- In3AlAs4 (Cm), -1.5% biaxial strain in the (001) plane: PBE mean atomic volume 27.7 Å³/atom
- chalcopyrite CuBS2, -2.4% biaxial strain in the (001) plane: PBEsol (remark: doubtful) electron effective mass m* 0.46 m₀
- Pt2GeSi (Pmn2_1), -0.75% uniaxial strain along [010]: PET-OMat-S (machine-learned potential) mean atomic volume 16.0 Å³/atom
- Sc5InN6 (C2/m), +0.5% biaxial strain in the (001) plane: SevenNet-l3i5 (machine-learned potential) mean atomic volume 11.9 Å³/atom
- MoSi4C5 (P3m1), +1.6% uniaxial strain along [11-20]: PBEsol cell length a 3.095 Å, unit cell dimension c 13.07 Å, theoretical density 4.069 g/cc, average distance from each atom to its closest neighbor 1.901 Å, minimum distance from C to its nearest neighbors 1.886 Å, maximum first-shell C–neighbour separation r_max 2.089 Å
- InGaN2 (P3m1), -2.4% biaxial strain in the (0001) plane: GFN1-xTB (tight binding) mean atomic volume 14.5 Å³/atom
- La2AuPb3Si3 (Amm2), at 1 GPa: MACE-MPA-0 (machine-learned potential) mean atomic volume 26.4 Å³/atom
- CaH2O2 (P-3m1), +1.5% biaxial strain in the (0001) plane: PBE+D3(BJ) mean atomic volume 10.8 Å³/atom [measured: unstrained CaH2O2 (P-3m1): volume 10.96 Å³/atom (diffraction)]
- ZnPdO2 (Pmna): PBE bulk modulus B 141 GPa
- Na2Hg (I4/mcm): PBE mean atomic volume 30.4 Å³/atom
- Pb2HfZrO6 (P4/mmm): PBEsol calculated direct gap Eg,dir 2.373 eV
- TiNiSi4 (Amm2): MACE-MPA-0 (machine-learned potential) minimum optical phonon frequency ω_min at the Γ point (imaginary modes negative) 47.82 cm⁻¹
- SnSi2 (P6/mmm): MS2 D(E) averaged from about 0.2 eV below to about 0.2 eV above EF 0.554 states/eV per atom, mean Fermi velocity ⟨vF⟩ 10.85 10⁵ m/s
- MnZn3 (Cmmm), on the lattice of MnCu3: PW91 magnetic moment 0.50 μB/atom
- CdZnBr4, isolated sheet: PBE VBM depth below vacuum 7.01 eV
- alpha-WC, -0.5% biaxial strain in the (0001) plane: PBE D(E) averaged from about 0.2 eV below to about 0.2 eV above EF 0.140 states/eV per atom, ΔE vs. the undeformed cell 1.475 meV atom⁻¹, mean in-plane stress (negative in compression) -4.432 GPa
- FePO3 (R3m): AM05 mean atomic volume 12.5 Å³/atom
- SnGe2O6 (C222): r2SCAN calculated band gap 3.21 eV
- La2Nb2O9 (C2/m): LDA (remark: doubtful: so small a gap may close between the k-points) calculated band gap 0.02 eV
- V6PtSi (Pm-3), -2.25% biaxial strain in the (001) plane, other dimensions held: PBE mean in-plane stress (negative in compression) -12.32 GPa
- Ba2YBiO6 (P4/mmm), P4/mmm order with 67% unlike pairs: PBEsol theoretical density 7.022 g/cc, average distance from each atom to its closest neighbor 2.284 Å
- Ti3TaO8 (P2/m), on the lattice of Ti3VO8: r2SCAN calculated band gap 0.00 eV
- H12CuSiN2O6 (P-1): SevenNet-0+D3(BJ) (machine-learned potential) (remark: without LO-TO splitting) ω_max(Γ) 3438 cm⁻¹
- Y3TlP4 (Pm-3m): PET-MAD-S 1.6 (machine-learned potential) bulk modulus B 76 GPa